1. Ba2Hf3O9Sr (Cmmm, No. 65): GGA-PBEsol (remark: doubtful) heat of formation -3.50 eV/atom
2. KInAs (C2/m), on the lattice of RbInAs: GGA-PBEsol B0 18 GPa
3. CrGaIrRu (R3m, No. 160), +2% uniaxial strain parallel to [1-100]: GGA-PBEsol strain energy per atom 5.575 meV per atom, uniaxial stress σ (positive in tension) 6.589 GPa
4. Zn4C (Pm-3m): HSE calculated bandgap 0.00 eV
5. AgZnTe2 (I-42d), +3% uniaxial strain along [110]: r²SCAN avg. transverse strain εT -1.198 %
6. WPt5 (P4/mmm), at 10 GPa: GGA-PBEsol volume 14.6 Å³ per atom
7. Bi2Te3 (Fmm2): r2SCAN+D3(BJ) volume 35.9 Å³ per atom; vs measured: Bi2Te3 (R-3m): volume 33.87 Å³/atom (diffraction)
8. CoHf6Ir (I4/mmm, No. 139): r²SCAN ρ 14.36 g/cm3, avg. NN distance rNN 2.854 Å, lattice parameter a 4.558 Å, c 14.71 Å, average distance from the Hf site to its first coordination shell 3.102 Å
9. Ni2RuSi5Ti (P3m1, No. 156): WC (remark: doubtful: it includes the strain energy of another functional's geometry) heat of formation -0.48 eV/atom
10. Ag2AlBSe4 (I-4): SevenNet-l3i5 (machine-learned potential) volume 22.5 Å³ per atom
11. Ni5Sn (R32, No. 155), spin polarization neglected: TM (remark: doubtful: it includes the strain energy of another functional's geometry) relative energy E_rel (FM-initialized state taken as zero) 0.46 meV per Ni atom
12. Al3As3Ga4P4 (R3m, No. 160): r²SCAN (remark: doubtful) electron band mass 0.40 mₑ